Calculated properties

- CaSrO4 (I422), +1.5% uniaxial strain along [001]: r2SCAN meta-GGA (remark: without LO-TO splitting) top zone-centre optical mode 871 cm-1
- Pb3Se2Te (P-3m1): GFN1-xTB (tight binding) (remark: without LO-TO splitting) top zone-centre optical mode 187 cm-1
- Sn5STe4 (I4/mmm): PET-OMat-S (machine-learned potential) (remark: without LO-TO splitting) top zone-centre optical mode 169 cm-1
- anatase-type tin dioxide: DFT (PBEsol) (remark: without LO-TO splitting) top zone-centre optical mode 722 cm-1; vs measured: SnO2 (rutile, P42/mnm): highest zone-centre phonon 776 cm⁻¹ (single crystal, B2g, Raman)
- trigonal tellurium, under uniaxial strain of +3% in the [1-100] direction: r2SCAN+D3(BJ) (remark: without LO-TO splitting) top zone-centre optical mode 141 cm-1; vs measured: unstrained Te (trigonal, P3121): highest zone-centre phonon 140 cm⁻¹ (300 K, Raman scattering)
- PtSnS2Se2 (P2/m): PBE+D3(BJ) (remark: without LO-TO splitting) top zone-centre optical mode 301 cm-1
- open-framework silicon (Si24), (001)-plane biaxial strain: -1.5%: DFT (PBE) (remark: without LO-TO splitting) top zone-centre optical mode 537 cm-1; vs measured: unstrained Si (diamond cubic, Fd-3m): highest zone-centre phonon 520 cm⁻¹ (single crystal, micro-Raman)
- AlInO3 (P63/mmc): SevenNet-0 (machine-learned potential) (remark: without LO-TO splitting) top zone-centre optical mode 714 cm-1
- CdHgSeTe (R3m), +3% biaxial strain in the (0001) plane: DFT (PBE) (remark: without LO-TO splitting) top zone-centre optical mode 145 cm-1
- Na2Mg2CSe (Pmm2): PET-OMAD-S (machine-learned potential) (remark: without LO-TO splitting) top zone-centre optical mode 616 cm-1
- CdCaBr4 (P2/m): PBE+D3(BJ) (remark: without LO-TO splitting) top zone-centre optical mode 224 cm-1
- HfO2 (hafnia) (P42/nmc): CHGNet 0.3.0+D3(BJ) (machine-learned potential) (remark: without LO-TO splitting) top zone-centre optical mode 636 cm-1; vs measured: HfO2 (P21/c): highest zone-centre phonon 773 cm⁻¹ (Raman scattering)
- Ru (ruthenium), (0001)-plane biaxial strain: +2%: EAM (force field) (remark: without LO-TO splitting) top zone-centre optical mode 340 cm-1
- CdSe (cadmium selenide), two-dimensional (2D) nanosheet: r2SCAN meta-GGA (remark: without LO-TO splitting) top zone-centre optical mode 214 cm-1
- GeSe (germanium selenide), two-dimensional (2D) nanosheet, +2% in-plane biaxial strain: DFT (PBEsol) (remark: without LO-TO splitting) top zone-centre optical mode 243 cm-1
- Ga3P2As (P3m1), under uniaxial strain of +2.25% in the [0001] direction: PET-OMat-S (machine-learned potential) (remark: without LO-TO splitting) top zone-centre optical mode 341 cm-1